Be1 Te2 Zn1 in Pna21 was studied in G0W0 with spin-orbit coupling, where its calculated bandgap energy equals 2.9 eV. Within r2SCAN+rVV10, the Bi2 Cl2 I1 O2 (101) surface in P-1 is found to have a surface energy σ of 0.4 J m-2. As1 P2 Ru3 Ti3 in P3 (spin-orbit: if heavy) was studied in DFT (r2SCAN), where its Allen-Dynes logarithmic average frequency ω_ln (r2SCAN, any SOC correction included) equals 14.1 meV, its clean-limit λ_L (r2SCAN, SOC-corrected where applicable) equals 157 nm, its clean-limit coherence length (r2SCAN, with any SOC correction) equals 2 nm, its relative spread of the superconducting gap over the Fermi surface (r2SCAN, with any SOC correction) equals 25 % and its r2SCAN λ⟨ω²⟩ with spin-orbit correction where applied equals 666 meV². Within HSEsol, Li1 Na1 Sn2 Te3 in R3m is found to have a volume per atom of 31 Å^3/atom. Ag1 Al1 Hg2 Te4 in I-42m was studied in r2SCAN+rVV10, where its net spin moment equals 0.0 μB/atom. Eu1 Mg1 O8 Si2 Sr2 in P-3 was studied in DFT (r2SCAN), where its ΔE_f equals -3.2 eV atom⁻¹. Within DFT (r2SCAN), Sb2 Sn1 Zn1 in R32 is found to have a bulk modulus of 35 GPa. Measurements on Sb2 Sn1 Zn1 (I-42d) find a bulk modulus of 52.6 GPa (polycrystal, from pulse-echo speeds of sound extrapolated to zero porosity). Al3 Ir1 Nb2 in P63/mmc was studied in DFT (PBEsol), where its ΔE_f equals -0.6 eV atom⁻¹. Within r2SCAN+rVV10, Ge3TeSe2 in Pnma is found to have a bulk modulus of 27 GPa. Co3Ga3O8 in P4332 was studied in DFT (r2SCAN), where its max. atomic moment equals 2.43 μB, its saturation magnetization equals 0.00 T and its energy advantage of parallel spin alignment over the best alternative arrangement equals -13 meV per magnetic atom. Pb2 S1 Se1 in R-3m was studied in r2SCAN+rVV10, where its bulk modulus equals 57 GPa. Within r2SCAN+U, NaCuO2 in Pmmn is found to have a bulk modulus of 74 GPa. Bi1 Li2 Sb1 Se4 in Imma was studied in hybrid DFT (HSE06), where its calculated direct gap E_g^dir equals 1.92 eV. Within hybrid DFT (HSE06), Gd2 O3 in Pnma is found to have a calculated bandgap energy of 3.7 eV. When Gd2 O3 (bixbyite, Ia-3) is measured, the band gap is 5.3 eV. Within DFT (r2SCAN), Ag1 Ba4 Ca2 Hf8 Nd1 O24 in Pm is found to have a crystallographic density D_x of 8.10 g cm⁻³ and an E_hull (compound itself excluded from the hull) of 53 meV/atom. Within DFT (r2SCAN), Ba1 Pd2 Sb2 in P4/nmm is found to have a crystallographic density D_x of 8.03 g cm⁻³, an E_hull (compound itself excluded from the hull) of -32 meV/atom, a cohesive energy E_c of 3.93 eV atom⁻¹ and a density of states at the Fermi level of 0.51 per eV per atom. Cd1 Ga2 N4 Si1 in Pmn21 (temperature: 300) was studied in r2SCAN+rVV10, where its maximum directional lattice thermal conductivity at 300 K from the Boltzmann transport equation with r2SCAN equals 43.50 W/m·K, its isotope-pure κ_ph at T = 300 K, averaged over directions (BTE, r2SCAN) equals 41.36 W/m·K, its 4ph scattering rate Γ_4ph normalised by the total rate for heat-carrying modes at 300 K (BTE with r2SCAN force constants) equals 3.5 %, its Λ at κ_cum/κ_L = 0.5 (r2SCAN phonon BTE, 300 K) equals 598.2 nm, its κ_L along a at 300 K (BTE, r2SCAN) equals 40.71 W/m·K and its component of the lattice thermal conductivity tensor along b at 300 K (DFT-r2SCAN, BTE) equals 34.40 W/m·K. Ge1 Sb4 Te4 in P-3m1 was studied in a learned potential, on a structure that the potential relaxed and DFT didn't, where its V_MLIP (MLIP-relaxed geometry, not DFT-relaxed) equals 29.16 Å^3/atom, its ΔE_f with both energy and relaxation from an ML potential instead of DFT equals -0.017 eV atom⁻¹ and its MLIP energy above competing phases (MLIP-relaxed structure, no DFT relaxation) equals 77 meV/atom. B3 Be2 Cu3 S8 in P-4 was studied in hybrid DFT (HSE06), where its net spin moment equals 0.0 μB/atom. Within DFT (r2SCAN), the B1 Pt2 (101) surface in Pnnm is found to have a surface energy σ of 1.7 J m-2. Al2 Ni1 Ru1 in Fm-3m was studied in DFT (r2SCAN), where its volume per atom equals 12 Å^3/atom. Within HSE06+D3, S10 Se14 Te6 W15 in P-6 is found to have a calculated direct gap E_g^dir of 0.86 eV, a calculated E_g (with SOC) of 0.75 eV, a crystallographic density D_x of 9.30 g cm⁻³ and an E_hull (compound itself excluded from the hull) of 38 meV/atom. C6 Na1 S2 Sr2 in P3m1 was studied in DFT (r2SCAN), where its calculated bandgap energy equals 0.0 eV. Within strained cells' stresses (r2SCAN+rVV10), Sr5Al2Sb6 in Pbam (temperature: 300, bands: hse06, carriers: electrons, doping: 19) is found to have a P-wave modulus M as provided to AMSET of 76 GPa.